At the DD-RSH-CAM level, ordered ZrTa$_{0.5}$Nb$_{0.5}$O$_4$F (#3) (+0.75% biaxial strain parallel to (001)) shows a theoretical lowest direct band-gap energy E$_{dir}$ of 6.317 eV.
In the lab, Cu2CdSnS4 (I-42m) shows a band gap of 1.45 eV. According to HISS, Cu$_2$CdSnS$_4$ (copper cadmium tin sulfide) (#82) has a theoretical lowest direct band-gap energy E$_{dir}$ of 1.433 eV.
At the MGGAC level, AgBa$_2$Br$_5$ (#15) (fixed AgPb$_2$Br$_5$ cell) shows a theoretical lowest direct band-gap energy E$_{dir}$ of 3.403 eV.
At the DFT-HSE06 level, Hf$_4$PdPt$_3$Ge$_4$ (#215) (fixed Ti$_4$PdPt$_3$Ge$_4$ cell) shows a theoretical lowest direct band-gap energy E$_{dir}$ of 1.368 eV.
According to DFT-HSE06, ordered Cs$_{0.5}$Rb$_{0.5}$ZnSb (#164) has a theoretical lowest direct band-gap energy E$_{dir}$ of 1.173 eV and a reciprocal of the direction-averaged inverse hole effective mass of 0.139 m_e.
According to DFT-PBEsol, BeCd$_3$S$_4$ (#215) has a theoretical lowest direct band-gap energy E$_{dir}$ of 1.708 eV.
According to B3LYP, La$_2$Pb$_2$S$_3$OCl$_2$ (#6) has a theoretical lowest direct band-gap energy E$_{dir}$ of 3.064 eV.
At the LAK level, Ca$_2$PdH$_4$ (#139) shows a theoretical lowest direct band-gap energy E$_{dir}$ of 0.970 eV.